| compound | symmetry | system | method | result | expt. |
|---|---|---|---|---|---|
| Mg₃WO₆ | R3 | - | HSE06 hybrid DFT | theoretical energy gap 4.33 eV | - |
| Cu₂GeP₂ | I4̄2d | - | PET-OMAD-S (machine-learned potential) | V/N 16.1 Å^3/atom | - |
| ScCuAl₄Ge₂ | R3̄m | +2.4% shear deformation between [0001] and [112̄0] | HISS | theoretical energy gap 0.00 eV | - |
| L21 Co₂FeSi | - | uniaxially strained by +3% along [111], zero transverse strain | DFT (PBEsol) | near-Fermi-level density of states (DOS, window half-width ≈ 0.2 eV) 1.219 states/eV per atom; mean Fermi velocity ⟨vF⟩ 2.085 10⁵ m/s; spin polarization P close to the Fermi level -69.69 %; largest local spin magnetic moment μ_spin 2.720 Bohr magnetons; MAE (positive for easy axis) 0.029 meV/atom; magnetocrystalline anisotropy energy density (positive for an easy axis) 0.420 MJ/m³ | unstrained Co2FeSi (L2_1 full Heusler, Fm-3m): ordered moment = 2.6 μB (for Fe, 300 K, XMCD at L2) |